Computed values

When CuNb2O6 in C2/m is calculated with LDA (remark: not the ground state), the net magnetic moment is 0.11 μB/atom. When Ag2MgSiS4 in Pmn21 is calculated with PBE0, the calculated smallest direct gap is 3.539 eV. When KCNTe in Pbcm, orthorhombic is calculated with SevenNet-0 (machine-learned potential), the formation energy is -0.23 eV/atom. We ran HSE06+D3 on MgV2O2F8 in C2/m (at 1 GPa) and found that its calculated smallest direct gap is 5.465 eV. When NaAuCl$_4$ in C2/c, monoclinic is calculated with LDA, the mean electron effective mass is 1.40 m_e. We ran vdW-DF-cx on CuZnO$_2$ in P3m1, trigonal (+1% uniaxial deformation along [1-100]) and found that its density of states within about 0.2 eV of the Fermi level is 0.712 states/eV per atom, its mean Fermi velocity is 2.090 10⁵ m/s, its energy relative to the unstrained cell is 0.373 meV/atom and its uniaxial stress, positive in tension is 0.670 GPa. We ran PBEsol+SOC on TaRhCoPt in Pmmm, orthorhombic (+1% strain along the [001] axis, no transverse cell relaxation) and found that its net magnetic moment is 0.18 μB/atom. We ran PBEsol+DMFT on Sr$_2$Ni$_4$CuSb$_3$ in P-4m2, tetragonal and found that its largest lasting moment of a d shell in the paramagnet is 0.126 μB, its largest instantaneous moment of a d shell is 0.964 μB and its mass enhancement of the quasiparticles is 1.372. We ran rev-vdW-DF2 on Sn3Cd2S5 in R3m and found that its mean electron effective mass is 0.25 m_e. We ran PET-OMat-S (machine-learned potential) on In2SSe2 in Immm (remark: without LO-TO splitting) and found that its highest zone-center phonon frequency is 216 cm-1. When tetragonal Heusler Rh$_2$CoSb is calculated with HSE06, the net magnetic moment is 0.63 μB/atom. In the lab, it shows a saturation moment per atom of 0.65 μB (tetragonal D0_22 Heusler, single crystal, 2 K, magnetometry). When Al$_5$N$_2$As$_2$Sb in Cm, monoclinic is calculated with r2SCAN, the volume is 17.5 Å³/atom. We ran r2SCAN on Cd$_3$Al$_2$P$_4$ in C2/c, monoclinic and found that its calculated band gap is 1.43 eV. We ran LDA on IrCo$_3$Ag$_3$Cu in P-4m2, tetragonal (remark: doubtful: it includes the strain energy of another functional's geometry) and found that its formation energy is 0.43 eV/atom. We ran r2SCAN on Na$_2$Mg$_2$AsP in P-4m2, tetragonal and found that its mean electron effective mass is 0.16 m_e. When BaSiAs$_2$O$_8$ in C2/m, monoclinic is calculated with BEEF-vdW, the calculated smallest direct gap is 3.929 eV. When a sheet of Ge$_2$S$_3$Te (both in-plane lattice constants changed by -1.6%) is calculated with WC (remark: doubtful), the work function is 5.21 eV. When TiFe$_4$Ir in F-43m, cubic (-2.4% uniaxial deformation along [001]) is calculated with MACE-MPA-0 (machine-learned potential), the energy relative to the unstrained cell is 4.791 meV/atom and the uniaxial stress, positive in tension is -5.016 GPa. When Ga2PtNiN in P4/mmm (at 10 GPa) is calculated with PBEsol+DMFT, the largest lasting moment of a d shell in the paramagnet is 0.146 μB, the largest instantaneous moment of a d shell is 1.032 μB and the mass enhancement of the quasiparticles is 1.259. When monoclinic silver carbonate (+1.5% uniaxial deformation along [100]) is calculated with HSE06, the calculated band gap is 1.90 eV. Measurements on unstrained Ag2CO3 (monoclinic, P21/m) find a band gap of 2.5 eV. When Pd$_6$Cu$_2$B in Fm-3m, cubic (under biaxial strain of +3% in the (001) plane) is calculated with HSE06, the density of states within about 0.2 eV of the Fermi level is 0.259 states/eV per atom. When MnIn$_2$Al$_6$ in P-62c, hexagonal is calculated with HSE06, the net magnetic moment is 0.40 μB/atom. When Mg4Sn3 in Immm (at 2 GPa) is calculated with r2SCAN, the density of states within about 0.2 eV of the Fermi level is 0.362 states/eV per atom. When Nb$_3$Sb$_2$ in R-3m, rhombohedral (under 1 GPa pressure) is calculated with r2SCAN+D3(BJ)-ATM, the volume is 21.0 Å³/atom.